Computed values

LiB6N4 (space group P-3m1) was studied in DFT-r2SCAN, where its density equals 2.08 g/cc and its E_coh per atom equals 6.19 eV per atom.

Within DFT-PBEsol, Li4Ta3W4Re3N16(210) surface (space group Amm2) is found to have an E_vac − E_F of 4.07 eV.

Within DFT-r2SCAN, La4MgSi4 (space group Pnma) is found to have an enthalpy of formation of -0.74 eV per atom.

LiMg5Nb5O17(SO4) (space group P1) was studied in r2SCANh, where its average volume per atom equals 12.6 Å^3/atom.

Within r2SCAN+U+rVV10, Bi2Sb3Te5 (space group Pm) is found to have an average volume per atom of 32.9 Å^3/atom.

Within DFT-r2SCAN, CsZr2N3 (space group I4/mmm) is found to have a shear modulus of 67 GPa and a Young's modulus E of 175 GPa.

CoAu3Sb8(10-11) surface (space group R-3) (slab: large) was studied in RPBE, where its CO adsorption energy (RPBE) equals -1.18 eV.

Within DFT-r2SCAN, RuNbO4(111) surface (space group P21/c) is found to have an E_vac − E_VBM of 5.40 eV.

Ba6Ga10Al2O23(O2) (space group C2) (gap: HSE06) was studied in the Bethe-Salpeter equation (on r2SCAN's bands), where its BSE binding energy of the lowest singlet exciton equals 1.731 eV, its first bright exciton energy above S_1 equals 1342 meV, its energy spacing from the lowest singlet exciton (S_1) to the first nondark one equals 0.000 meV, its total oscillator strength of the lowest bright exciton equals 0.48 per nm³, its first bright exciton's oscillator strength in its most strongly absorbed polarisation equals 1.4 per nm³ and its singlet–triplet energy gap ΔE_ST equals 1078.4 meV.

Within G0W0 with spin-orbit coupling, SrSiF6 (space group R-3) is found to have a theoretical energy band gap of 12.95 eV.

Within r2SCAN, against HSE06's band edges, interstitial H in Ba3Sr9Bi4Br12 (space group C2) is found to have a donor depth below E_c of 1.18 eV, a distance of the deepest charge transition level from the closer band edge of 0.72 eV, an acceptor transition level relative to the valence band maximum of 0.72 eV and a formation energy of H_i⁺ at the VBM of 0.67 eV.

Mg2P3Br (space group C2/c) was studied in DFT-HSE06, where its theoretical direct gap E_g^dir equals 2.53 eV and its theoretical band-gap energy (incl. SOC) equals 2.45 eV.

NaWO3 (space group C2/m) (compare: mixture) was studied in BEEF-vdW against the same mixture relaxed again, where its BEEF-vdW energy relative to the mixture of competing phases equals 56 meV/atom.

lithium nickel dioxide (space group C2/m) was studied in r2SCAN+U, where its maximum atomic magnetic moment μ_max equals 0.97 Bohr magnetons, its volume magnetization μ_0M equals 0.00 T and its lowest energy among non-FM spin configurations, referenced to FM equals -6 meV per magnetic atom.

K2LiGdH6 (space group Fm-3m) was studied in DFT-r2SCAN, where its maximum atomic magnetic moment μ_max equals 6.83 Bohr magnetons, its volume magnetization μ_0M equals 0.00 T and its lowest energy among non-FM spin configurations, referenced to FM equals -0.7 meV per magnetic atom.

Within DFT-r2SCAN, Lu2In4O9 (space group P63cm) is found to have a net magnetic moment μ of 0.00 μB/atom.

scandium orthoaluminate(11-20) surface (space group R3c) (against: SiC) was studied in band alignment (HSE06, as a correction to r2SCAN), where its ΔE_c vs cubic SiC (HSE06) equals 2.96 eV, its HSE06 valence band offset (hole barrier) from cubic SiC equals 1.46 eV and its min(CBO, VBO) vs. cubic SiC (HSE06, most stable face) equals 1.46 eV.

MnNi (space group I41/amd) was studied in DFT-r2SCAN, where its density equals 7.94 g/cc, its energy relative to competing phases equals 81 meV/atom, its E_coh per atom equals 4.15 eV per atom and its D(E_F) equals 0.46 per eV per atom.

La3SiN (space group Pm-3m) was studied in DFT-r2SCAN, where its net magnetic moment μ equals 0.00 μB/atom.

Within DFT-r2SCAN, Hg4P2Se3 (space group P2221) is found to have an enthalpy of formation of -0.13 eV per atom.

MgZn4S5 (space group Pmn21) (ion: Mn2+) was studied in a hybrid's calculation of manganese's light (HSE06 ΔSCF on r2SCAN+U's structure, scaled to measurement), where its luminescence energy of divalent manganese equals 1.73 eV.

The neutral point defect Vac(Te) in Chevrel-phase Mo3Te4 was studied in DFT-r2SCAN, where its vacancy-induced Δμ_tot equals 0.00 Bohr magnetons.

Rb4NaCuO3 (space group C2/m) was studied in r2SCAN+rVV10, where its shear modulus equals 9 GPa and its Young's modulus E equals 24 GPa.

9R-elemental silicon (space group R-3m) was studied in DFT-r2SCAN, where its bulk modulus B equals 97 GPa. Measurements on Si (diamond, Fd-3m) find a bulk modulus of 97.9 GPa (isothermal).